Computed values

ordered CdSe$_{0.5}$Te$_{0.5}$ (space group P-6m2) (pressurized to 6 GPa) was studied in r2SCAN meta-GGA, where its N(E) within ~0.2 eV of E$_{F}$ equals 0.103 states/eV per atom.
RuVO4 (space group Cmmm) was studied in DFT (PBE), where its mean atomic volume equals 10.2 Å³ per atom.
ordered Hf$_{0.6}$Zr$_{0.4}$O$_{2}$ (space group I4/mmm) was studied in MACE-MPA-0 (machine-learned potential), where its incompressibility equals 240 GPa.
Within r2SCAN meta-GGA, Ta$_{2}$HfGe$_{6}$ (space group C222) (-1% (100) biaxial strain) is found to have a N(E) within ~0.2 eV of E$_{F}$ of 0.235 states/eV per atom, a strain energy of 4.323 meV per atom and a mean in-plane normal stress in the tension-positive convention of -4.142 GPa.
ordered Mg$_{0.5}$Zn$_{0.5}$O (space group R-3m) (uniaxially strained by -1.5% along [0001]) was studied in PBE+U+D3(BJ)-ATM, where its lowest zone-center optical phonon frequency (negative if imaginary) equals 172.0 cm⁻¹ and its ε$_{∞}$ (isotropic average) equals 4.011.
ordered Sn$_{0.25}$Ge$_{0.75}$Se$_{0.5}$S$_{0.5}$ (space group Pm) (+3% (001) biaxial strain) was studied in rev-vdW-DF2, where its calculated lowest direct band-gap energy E$_{dir}$ equals 1.060 eV.
Within GFN1-xTB (tight binding), ordered W$_{0.25}$Mo$_{0.75}$S$_{2}$ (space group Pmm2) (remark: doubtful: it relaxed to a cell whose proportions differ from the given one's by over 8%) is found to have an electron effective mass m* of 0.83 m0.
Within PET-OMat-S+D3(BJ) (machine-learned potential), BeZnSe2 (space group P3m1) (+4.5% shear strain between [0001] and [11-20]) (remark: without LO-TO splitting) is found to have a highest optical phonon frequency at Γ of 515 cm⁻¹.
Ta3FeS6 (space group P6322) (-1% uniaxial strain along [0001]) was studied in DFT (PBEsol), where its mean atomic volume equals 15.8 Å³ per atom.
A sheet of AlFeP2S6 (+2.4% uniaxial strain along a shortest lattice vector, other dimensions held) was studied in DFT (PBEsol), where its electron affinity χ equals 4.45 eV.
Pt$_{2}$Fe (space group I4/mmm) (fixed FeNi$_{2}$ cell) was studied in r2SCAN meta-GGA, where its N(E) within ~0.2 eV of E$_{F}$ equals 0.576 states/eV per atom, its average v$_{F}$ equals 6.326 10⁵ m/s, its spin polarisation near the Fermi level equals 4.46 % and its maximum site-projected spin moment equals 2.798 μB.
Experiment gives unstrained TiSrO3 (cubic perovskite, Pm-3m) a highest zone-centre phonon of 546 cm⁻¹ (earlier experimental reports). tausonite (TiSrO$_{3}$) (-4.5% (001) biaxial strain) was studied in DFT (PBE) (remark: without LO-TO splitting), where its highest optical phonon frequency at Γ equals 632 cm⁻¹.
Experimentally, SnO2 (P42/mnm) has a band gap of 3.6 eV (300 K, optical). SnO2 (space group P6422) was studied in HSE03, where its calculated lowest direct band-gap energy E$_{dir}$ equals 3.542 eV.
In the lab, unstrained SnCs2Br3I3 (cubic, Fm-3m) shows a band gap of 1.43 eV. Within r2SCAN meta-GGA, SnCs$_{2}$Br$_{3}$I$_{3}$ (space group Fmm2) (-2.4% (100) biaxial strain) is found to have a calculated E$_{gap}$ of 0.86 eV.
La4Sb3 (space group I-43d) (-0.8% uniaxial strain along [111]) was studied in DFT (PBE), where its N(E) within ~0.4 eV of E$_{F}$ equals 0.954 states/eV per atom, its strain energy equals 0.385 meV per atom and its uniaxial stress σ (positive in tension) equals -0.473 GPa.
Within DFT (PBE), ZrAl$_{2}$MgO$_{6}$ (space group P4/mmm) is found to have an electron effective mass m* of 0.68 m0.